Simulation summary

Compound & Symmetry & System & Theory & Remark & Result & lab value \\
\hline
GeSi4C5 & R3m & - & PBE & - & theoretical density 3.758 g/cm^3; nearest-neighbor distance averaged over all atoms 1.904 Å; a-axis length 3.125 Å; c lattice constant 38.40 Å; average distance from the Ge site to its 4 nearest neighbors 1.955 Å & - \\
Sr2GaVO6 & Fm-3m & - & PBEsol & - & theoretical density 5.740 g/cm^3; nearest-neighbor distance averaged over all atoms 2.051 Å; a-axis length 7.683 Å; average distance from the Ga site to its 6 nearest neighbors 1.969 Å & - \\
W2CoCu & P4/mmm & - & PBEsol & - & theoretical density 15.43 g/cm^3; nearest-neighbor distance averaged over all atoms 2.598 Å; a-axis length 4.487 Å; c lattice constant 2.620 Å; average distance from the W site to its 8 nearest neighbors 2.598 Å & - \\
Pr2O3 (dipraseodymium trioxide) & P-3m1 & - & PBEsol & - & theoretical density 7.553 g/cm^3; nearest-neighbor distance averaged over all atoms 2.342 Å; a-axis length 3.780 Å; c lattice constant 5.858 Å; average distance from the Pr site to its 7 nearest neighbors 2.430 Å & density 6.9 g/cm³ (hexagonal, 298 K), a = 3.85, c = 6 Å (A-type (hexagonal La2O3 type)) \\
Mg2Pb & Fm-3m & +1% uniaxial strain along [110] & PBEsol & - & theoretical density 5.311 g/cm^3; nearest-neighbor distance averaged over all atoms 2.955 Å; smallest first-neighbour distance of magnesium 2.955 Å; d_max from Mg to its first coordination shell 2.969 Å; average transverse strain -0.271 % & unstrained Mg2Pb (antifluorite, Fm-3m): density 5.1 g/cm³ \\
ThHf2O6 & P-31m & - & r2SCAN & - & theoretical density 8.958 g/cm^3; nearest-neighbor distance averaged over all atoms 2.115 Å; a-axis length 5.442 Å; c lattice constant 4.950 Å; average distance from the Hf site to its 6 nearest neighbors 2.085 Å & - \\
BaSrTi2O6 (BST 50/50) & Fm-3m & +1.2% biaxial strain in the (110) plane & LDA & - & theoretical density 5.711 g/cm^3; nearest-neighbor distance averaged over all atoms 2.118 Å; smallest first-neighbour distance of titanium 1.958 Å; d_max from Ti to its first coordination shell 1.977 Å; out-of-plane strain ε⊥ for the (110) orientation -0.735 % & - \\
Ga2AlP3 & P63mc & - & PBEsol & - & theoretical density 3.549 g/cm^3; nearest-neighbor distance averaged over all atoms 2.357 Å; a-axis length 3.842 Å; c lattice constant 18.98 Å; average distance from the P site to its 4 nearest neighbors 2.360 Å & - \\
RuNbO4 & Cmmm & - & PBE & - & theoretical density 6.231 g/cm^3; nearest-neighbor distance averaged over all atoms 2.014 Å; a-axis length 6.697 Å; lattice parameter b 6.736 Å; c lattice constant 3.048 Å; average distance from the Ru site to its 6 nearest neighbors 2.036 Å & - \\
TeO2 & P42/mnm & - & PBE & - & theoretical density 5.966 g/cm^3; nearest-neighbor distance averaged over all atoms 2.179 Å; a-axis length 5.096 Å; c lattice constant 3.421 Å; average distance from the Te site to its 6 nearest neighbors 2.210 Å & a = 4.799, c = 3.778 Å (diffraction); TeO2 (paratellurite, P41212): density 5.99 g/cm³ (298 K) \\
wurtzite indium monoarsenide & P63mc & - & PBE & doubtful & theoretical density 5.357 g/cm^3 & InAs (cubic, F-43m): density 5.667 g/cm³ (300 K) \\
HgZn4S5 & I-4m2 & - & PBE & - & theoretical density 4.827 g/cm^3; nearest-neighbor distance averaged over all atoms 2.385 Å; a-axis length 3.910 Å; c lattice constant 28.01 Å; average distance from the Hg site to its 4 nearest neighbors 2.571 Å & - \\
AlN & F-43m & - & PBE & - & theoretical density 3.194 g/cm^3; nearest-neighbor distance averaged over all atoms 1.906 Å; a-axis length 4.401 Å; min. NN distance for Al 1.906 Å & a = 4.37 Å (zincblende); AlN (P63mc): density 3.25 g/cm³ (ceramic) \\
Al2AsBi & R3m & - & PBEsol & - & theoretical density 5.168 g/cm^3; nearest-neighbor distance averaged over all atoms 2.537 Å; a-axis length 4.243 Å; c lattice constant 20.89 Å; average distance from the Bi site to its 4 nearest neighbors 2.683 Å & - \\
B2NSb & P-6m2 & - & rev-vdW-DF2 & - & theoretical density 4.162 g/cm^3; nearest-neighbor distance averaged over all atoms 1.944 Å; a-axis length 3.366 Å; average distance from the Sb site to its 3 nearest neighbors 1.944 Å & - \\
HfSiGe2 & P-4m2 & - & r2SCAN & - & theoretical density 5.906 g/cm^3; nearest-neighbor distance averaged over all atoms 2.479 Å; a-axis length 4.010 Å; c lattice constant 6.150 Å; average distance from the Hf site to its 4 nearest neighbors 2.634 Å & - \\